Calculated properties

- Nb2Ni3Co in R-3m: r²SCAN volume 13 Å³/atom
- MgGa₂Ge in No. 123: r²SCAN (remark: doubtful: it relaxed to a cell whose proportions differ from the given one's by over 8%) volume 18 Å³/atom
- ordered Cd₀.₅Hg₀.₅S in No. 156, (0001) biaxial strain, ε = -1.2%: PBEsol volume 25 Å³/atom
- tantalum tetratelluride in No. 124, uniaxial strain ε = +1.6% along [001]: PBEsol volume 29 Å³/atom; vs experimental value: unstrained TaTe4 (P4cc): volume 28.89 Å³/atom (diffraction)